Experiment gives Rh (Fm-3m) a Poisson's ratio of 0.258, a longitudinal speed of sound of 6190 m/s (fcc, 293 K), a transverse speed of sound of 3470 m/s and a Debye temperature of 480 K (fcc). PBEsol gives Rh in Fm-3m a VRH Poisson's ratio of 0.254, a v_L (polycrystal) of 6.466 km s⁻¹, a polycrystalline shear wave velocity of 3.716 km s⁻¹ and a Debye temperature from elastic constants of 516.0 K.
As measured, unstrained AlSb (F-43m) has a Poisson's ratio of 0.268 (isotropic average of measured elastic constants), a longitudinal speed of sound of 4.85 km/s (298 K) and a transverse speed of sound of 2.84 km/s. As measured, unstrained AlSb (zincblende, F-43m) has a Debye temperature of 292 K (300 K). PBEsol gives AlSb in F-43m (+0.75% uniaxial strain along [111]) a VRH Poisson's ratio of 0.267, a v_L (polycrystal) of 4.659 km s⁻¹, a polycrystalline shear wave velocity of 2.629 km s⁻¹ and a Debye temperature from elastic constants of 282.5 K.
In experiments on BAs (F-43m), the Poisson's ratio is 0.22 (cubic), the Knoop hardness is 19 GPa and the Debye temperature is 800 K (zincblende). PBE gives zinc-blende BAs a VRH Poisson's ratio of 0.140, an empirical Vickers hardness estimate of 18.89 GPa, a v_L (polycrystal) of 7.661 km s⁻¹, a polycrystalline shear wave velocity of 4.958 km s⁻¹ and a Debye temperature from elastic constants of 672.2 K.
Measurements on KI (rock salt, Fm-3m) at ambient pressure find a Poisson's ratio of 0.283 (single crystal, 300 K, Hill average of single-crystal constants, ultrasonic pulse). PBEsol predicts that KI in Fm-3m (at 2 GPa) has a VRH Poisson's ratio of 0.342.
PW91 predicts that RhAl3 in Pm-3m has a VRH Poisson's ratio of 0.360, a v_L (polycrystal) of 6.021 km s⁻¹, a polycrystalline shear wave velocity of 2.814 km s⁻¹ and a Debye temperature from elastic constants of 385.7 K.
In the lab, V3Sn (Pm-3n) shows a Debye temperature of 360 K (A15). PBEsol predicts that A15 V3Sn has a VRH Poisson's ratio of 0.473, a v_L (polycrystal) of 5.005 km s⁻¹, a polycrystalline shear wave velocity of 1.123 km s⁻¹ and a Debye temperature from elastic constants of 156.0 K.
As measured, unstrained CdS (P63mc) has a transverse speed of sound of 1.8 km/s (300 K) and a Debye temperature of 210 K (300 K). As measured, unstrained CdS (hexagonal, P63mc) has a Poisson's ratio of 0.38 (293 K, polycrystal average from single-crystal data). As measured, unstrained CdS (wurtzite, P63mc) has a longitudinal speed of sound of 4.24 km/s. PBEsol gives zinc-blende CdS in F-43m, #216 (biaxially strained by -2.4% in the (001) plane) a VRH Poisson's ratio of 0.382, a v_L (polycrystal) of 4.210 km s⁻¹, a polycrystalline shear wave velocity of 1.841 km s⁻¹ and a Debye temperature from elastic constants of 213.2 K.
PBE gives rock-salt NaH a VRH Poisson's ratio of 0.174, a v_L (polycrystal) of 5.942 km s⁻¹, a polycrystalline shear wave velocity of 3.732 km s⁻¹ and a Debye temperature from elastic constants of 506.3 K.
PBEsol predicts that half-Heusler TiPtGe has a VRH Poisson's ratio of 0.331, a v_L (polycrystal) of 5.005 km s⁻¹, a polycrystalline shear wave velocity of 2.518 km s⁻¹ and a Debye temperature from elastic constants of 325.2 K.
PBEsol gives cubic Na2ZnGe in F-43m, #216 a VRH Poisson's ratio of 0.429.
PBEsol gives trigonal TiSiC2 in P3m1, #156 (+2.25% [11-20] uniaxial strain) a VRH Poisson's ratio of 0.302, a v_L (polycrystal) of 8.676 km s⁻¹, a polycrystalline shear wave velocity of 4.621 km s⁻¹ and a Debye temperature from elastic constants of 680.5 K.
PBEsol predicts that cubic Hf3ZrN4 in Pm-3m, #221 has a VRH Poisson's ratio of 0.251, a v_L (polycrystal) of 6.407 km s⁻¹, a polycrystalline shear wave velocity of 3.692 km s⁻¹ and a Debye temperature from elastic constants of 540.8 K.
When CdF2 (Fm-3m) is measured, the Poisson's ratio is 0.36 (fluorite, 295 K, Hill average of single-crystal constants, ultrasonic pulse), the longitudinal speed of sound is 4.829 km/s (fluorite, 295 K, Hill average of single-crystal constants, ultrasonic pulse), the transverse speed of sound is 2.26 km/s (fluorite, 295 K, Hill average of single-crystal constants, ultrasonic pulse) and the Debye temperature is 321.9 K (fluorite, 295 K, from elastic constants, Hill average of single-crystal constants, ultrasonic pulse). LDA gives cubic CdF2 a VRH Poisson's ratio of 0.371, a v_L (polycrystal) of 5.118 km s⁻¹, a polycrystalline shear wave velocity of 2.319 km s⁻¹ and a Debye temperature from elastic constants of 335.8 K.
PBEsol gives cubic HfPdPb in F-43m, #216 a VRH Poisson's ratio of 0.315, a v_L (polycrystal) of 3.946 km s⁻¹, a polycrystalline shear wave velocity of 2.052 km s⁻¹ and a Debye temperature from elastic constants of 246.0 K.
PBEsol gives LiZnP in F-43m a VRH Poisson's ratio of 0.190, a v_L (polycrystal) of 6.184 km s⁻¹, a polycrystalline shear wave velocity of 3.827 km s⁻¹ and a Debye temperature from elastic constants of 506.9 K.
PBEsol gives InB3N4 in P-43m (-0.75% biaxial strain in the (001) plane) a VRH Poisson's ratio of 0.274, a v_L (polycrystal) of 9.584 km s⁻¹, a polycrystalline shear wave velocity of 5.344 km s⁻¹ and a Debye temperature from elastic constants of 889.7 K.
PBE gives Ca2Si in Fm-3m a VRH Poisson's ratio of 0.227, a v_L (polycrystal) of 5.985 km s⁻¹, a polycrystalline shear wave velocity of 3.558 km s⁻¹ and a Debye temperature from elastic constants of 374.9 K.
Experimentally, HgSe (F-43m) has a Poisson's ratio of 0.361 (isotropic average of measured elastic constants) and a Debye temperature of 151 K (zincblende, from elastic constants, low-temperature limit). PBEsol predicts that zinc-blende HgSe has a VRH Poisson's ratio of 0.374, a v_L (polycrystal) of 2.968 km s⁻¹, a polycrystalline shear wave velocity of 1.332 km s⁻¹ and a Debye temperature from elastic constants of 145.6 K.
In experiments on AgBr (rock salt, Fm-3m) at ambient pressure, the Poisson's ratio is 0.398 (298 K, Hill average of single-crystal constants, ultrasonic pulse). PBEsol predicts that rock-salt AgBr in Fm-3m (at 8 GPa) has a VRH Poisson's ratio of 0.435.
PBE gives KH in Fm-3m a VRH Poisson's ratio of 0.195, a v_L (polycrystal) of 4.408 km s⁻¹, a polycrystalline shear wave velocity of 2.712 km s⁻¹ and a Debye temperature from elastic constants of 312.7 K.
PBE predicts that rock-salt CsH in Fm-3m, #225 has a VRH Poisson's ratio of 0.201, a v_L (polycrystal) of 2.349 km s⁻¹, a polycrystalline shear wave velocity of 1.438 km s⁻¹ and a Debye temperature from elastic constants of 146.8 K.
In the lab, KF (Fm-3m) shows a Poisson's ratio of 0.27 (rock salt, 298 K, Hill average of single-crystal constants, ultrasonic pulse), a longitudinal speed of sound of 4.641 km/s (298 K), a transverse speed of sound of 2.549 km/s (rock salt, 300 K, Hill average of single-crystal constants, ultrasonic pulse) and a Debye temperature of 336 K (cubic). PBE predicts that KF in Fm-3m has a VRH Poisson's ratio of 0.260, a v_L (polycrystal) of 4.607 km s⁻¹, a polycrystalline shear wave velocity of 2.625 km s⁻¹ and a Debye temperature from elastic constants of 320.7 K.
Measurements on SrIr2 (Fd-3m) find a Debye temperature of 214 K (cubic Laves phase C15 (MgCu2 type), ceramic, calorimetric, specific heat). PBEsol gives C15 SrIr2 a VRH Poisson's ratio of 0.345, a v_L (polycrystal) of 4.187 km s⁻¹, a polycrystalline shear wave velocity of 2.039 km s⁻¹ and a Debye temperature from elastic constants of 257.2 K.
PBEsol predicts that cubic CdAu5 in F-43m, #216 has a VRH Poisson's ratio of 0.417, a v_L (polycrystal) of 3.220 km s⁻¹, a polycrystalline shear wave velocity of 1.217 km s⁻¹ and a Debye temperature from elastic constants of 155.0 K.